Calculations on AgCuAuSn [F-43m, #216] with PBEsol (remark: doubtful) yield an electronic DOS in a window of about ±0.2 eV centered on the Fermi energy of 0.226 states/eV per atom. Calculations on ZnSiAs2 [P4/mmm, #123] with PBEsol yield an electronic DOS in a window of about ±0.2 eV centered on the Fermi energy of 0.440 states/eV per atom. Calculations on Zn4InGaO7 [P6_3/mmc, #194] (+2.4% biaxial strain in the (0001) plane, other dimensions held) with PBE yield a ΔE vs. the undeformed cell of 13.38 meV/atom and an average in-plane stress (tensile positive) of 6.872 GPa. Calculations on Ti3CN2 [C2/m, #12] (-2% biaxial strain in the (001) plane) with GFN1-xTB (tight binding) yield a V/N of 9.2 Å3/atom. Calculations on HfPtS2Te2 [Cm, #8] with PET-MAD-S 1.6 (machine-learned potential) yield a V/N of 25.4 Å3/atom. Calculations on cubic Ti2C (+1.6% biaxial strain in the (110) plane) with PBEsol yield a ρ of 4.478 g cm⁻³, a mean nearest-neighbour distance of 2.095 Å, a shortest C–neighbor distance in the first coordination shell of 2.090 Å, a longest C bond length in the first coordination shell of 2.107 Å and a lattice strain Δd/d0 of the (110) planes of -0.848 %. With PBEsol, we obtain for ordered NbAs0.5P0.5 [Imm2, #44] (+4.5% shear strain between [010] and [100]) a theoretical band gap Eg of 0.00 eV. Calculations on SrAl2TiO6 [I-42m] with PBEsol yield a formation energy per atom of -2.94 eV per atom. With r2SCAN, we obtain for hcp Pt a V/N of 15.4 Å3/atom. When Pt (Fm-3m) is measured, the volume is 15.09 Å³/atom (diffraction). Calculations on GaAlNP [P3m1, #156] (+1% uniaxial strain along [0001]) with LDA (remark: without LO-TO splitting) yield a highest optical phonon frequency at Γ of 548 cm⁻¹. Calculations on FeCoPdMn [Pmmm] with SevenNet-0 (machine-learned potential) (remark: doubtful: it relaxed to a cell whose proportions differ from the given one's by over 8%) yield a formation energy per atom of 0.04 eV per atom. With MACE-MPA-0 (machine-learned potential), we obtain for In2GeSiO7 [Cm] (+3% biaxial strain in the (001) plane) a V/N of 13.3 Å3/atom.